We ran PET-OMAD-S (machine-learned potential) on monoclinic Cs2K3NaH4F2 [C2, monoclinic] (under biaxial strain of +1% in the (001) plane) and found that its mean atomic volume is 23.0 Å³/atom.

We ran MACE-MPA-0 (machine-learned potential) on A15 V3Ga [Pm-3n] (on the lattice of V3Al) (remark: without LO-TO splitting) and found that its highest phonon wavenumber at q = 0 (without LO–TO splitting) is 126 cm^-1.

When Co2MnSn [Fm-3m] is calculated with LDA, the mean atomic volume is 12.5 Å³/atom. Measurements on it find a volume of 13.57 Å³/atom (diffraction).

When CsMgAgS2 [Cmme] is calculated with HSEsol, the computed lowest direct bandgap is 3.283 eV.